Calculated properties

With TM, we obtain for Al1 B2 Ru2 in Cmmm (at the lattice parameters of Fe2AlB2) a calculated band gap of 0.00 eV.

With mBEEF, we obtain for C18H12N2O2 in C2 a calculated band gap of 2.99 eV.

Calculations on C1 Cr1 in I4_1/amd (at the lattice parameters of CrB) with PBEsol+DMFT yield a calculated band gap of 0.00 eV.

Calculations on C6H6N2O4S in Cc (under 1.5 GPa pressure) with r2SCAN+D3(BJ) yield a calculated band gap of 2.79 eV.

With HSE06, we obtain for Al5 Co1 Pt4 in P4/mmm (shear strain of +1.5% between the [001] and [100] directions) a calculated band gap of 0.00 eV.

With MGGAC, we obtain for Au6 Ti1 Zn1 in P4/mmm a calculated band gap of 0.00 eV.

With PBEsol, we obtain for Al1 As1 In4 P4 in R3m a calculated band gap of 0.47 eV.

Calculations on Ne in Fm-3m with HSE06+D3 yield a calculated band gap of 14.65 eV. As measured, Ne (Fm-3m) has a band gap of 21.58 eV (at an unstated temperature, by optical transmission, on a film).

Calculations on Co3Ir2Si5 in C2/m (-1.6% uniaxial strain along [100]) with r2SCAN yield a calculated band gap of 0.00 eV.

Calculations on Cl9 Cs4 I3 Pb4 in Pm (+1% equibiaxial strain in (100)) with M05-2X yield a calculated band gap of 5.90 eV.

With PBEsol+DMFT, we obtain for Bi1 Pd1 Sb1 Sn1 in Pm a calculated band gap of 0.00 eV.

Calculations on Co1 Mn3 Ta2 in R-3m with PBEsol yield a calculated band gap of 0.00 eV.